Calculated properties

Q: What does r2SCAN+rVV10 give for Tl₃TaS₄ (#217)?
A: The energy of formation is -0.8 eV per atom.

In experiments on USi2 (I41/amd), the formation enthalpy is -128.1 kJ/mol (tellurium reaction calorimetry).
Task: estimate the r2SCAN+D4 result for alpha-USi₂.
Answer: energy of formation -0.4 eV per atom

In the lab, MgS (Fm-3m) shows a formation enthalpy of -82 kcal/mol.
Q: What does optB88-vdW give for rock-salt MgS (#225)?
A: The energy of formation is -1.6 eV per atom.

Task: estimate the HSE06+D3 result for Re2Al (I4/mmm).
Answer: energy of formation -0.4 eV per atom

As measured, Cu3Sn (ε) has a formation enthalpy of -31 kJ/mol (298 K).
Task: estimate the PBE result for epsilon-Cu₃Sn (#63).
Answer: energy of formation 0.0 eV per atom

When GaN (P63mc) is measured, the formation enthalpy is -37.7 kcal/mol, or -0.817 eV/atom (N2 equilibrium pressure).
Q: What does LDA give for wurtzite GaN?
A: The energy of formation is -0.8 eV per atom.

Experiment gives FeSe (P4/nmm) a formation enthalpy of -75.3 kJ/mol (298 K).
Q: What does vdW-DF2 give for PbO-type FeSe?
A: The energy of formation is -0.3 eV per atom.

Experimentally, SnSe2 (P-3m1) has a formation enthalpy of -124.7 kJ/mol (298 K).
Task: estimate the BEEF-vdW result for 1T-SnSe2 (P-3m1).
Answer: energy of formation -0.3 eV per atom

Task: estimate the HSEsol result for Hg₇InS₆Cl₅ (#2).
Answer: energy of formation -0.6 eV per atom

Task: estimate the HSE06 result for olivine-type Mg₂GeSe₄.
Answer: energy of formation -1.0 eV per atom

Q: What does revPBE+D3 give for Ba6Al4(B6O13)(B6O14)(BO3)2 (P-1)?
A: The energy of formation is -2.7 eV per atom.

Q: What does vdW-DF2 give for cubic perovskite SrGeO₃?
A: The energy of formation is -2.3 eV per atom.